Calculated properties

At the r2SCAN level, Hf<sub>2</sub>AlRu<sub>3</sub> (P-3m1, #164) shows an atomic volume of 15.6 Å^3/atom.

At the r2SCAN level, Ge<sub>3</sub>Si<sub>3</sub>N<sub>8</sub> (R-3m, #166) shows an atomic volume of 9.1 Å^3/atom.

According to PBE+D3(BJ), WReS<sub>2</sub>Te<sub>2</sub> (Pm, #6) has an atomic volume of 21.0 Å^3/atom.

Measurements on CuSO4 (Pnma) find a volume of 11.30 Å³/atom (diffraction). According to SevenNet-0 (machine-learned potential), CuSO<sub>4</sub> (Cmcm, #63) has an atomic volume of 11.7 Å^3/atom.

According to SevenNet-0 (machine-learned potential), TiNbSi4 (Amm2) has an atomic volume of 14.8 Å^3/atom.

Measurements on Cs2SnCl6 (Fm-3m) find a volume of 30.78 Å³/atom (diffraction). According to r2SCAN, vacancy-ordered double perovskite Cs<sub>2</sub>SnCl<sub>6</sub> has an atomic volume of 31.8 Å^3/atom.

In the lab, LaCu2 (P6/mmm) shows a volume of 20.76 Å³/atom (diffraction). At the SevenNet-0 (machine-learned potential) level, LaCu<sub>2</sub> (P6/mmm, #191) shows an atomic volume of 20.6 Å^3/atom.

According to MACE-MPA-0 (machine-learned potential), HfZr<sub>2</sub>S<sub>3</sub> (R32, #155) has an atomic volume of 17.5 Å^3/atom.

At the EAM (force field) level, Co2PtNi9 (P-3m1) shows an atomic volume of 11.1 Å^3/atom.

According to LDA, PtAu (P4/mmm) has an atomic volume of 15.7 Å^3/atom.

As measured, SiO2 (P41212) has a volume of 14.27 Å³/atom (296 K, diffraction). According to LDA, alpha-cristobalite SiO2 (P41212) has an atomic volume of 12.6 Å^3/atom.

According to r2SCAN, W<sub>2</sub>HfSnS<sub>8</sub> (C2/m, #12) has an atomic volume of 21.7 Å^3/atom.

According to PET-MAD-S 1.6 (machine-learned potential), WMo (Pmmm) has an atomic volume of 15.9 Å^3/atom.

At the PET-OMat-S+D3(BJ) (machine-learned potential) level, BiSbSe<sub>3</sub> (R3m, #160) shows an atomic volume of 27.4 Å^3/atom.

Experimentally, Ag (P63/mmc) has a volume of 18.04 Å³/atom (diffraction). At the r2SCAN level, 4H-Ag shows an atomic volume of 17.3 Å^3/atom.

At the PBEsol level, Li2Pd3Pt9Cd2 (Fmm2) shows an atomic volume of 14.8 Å^3/atom.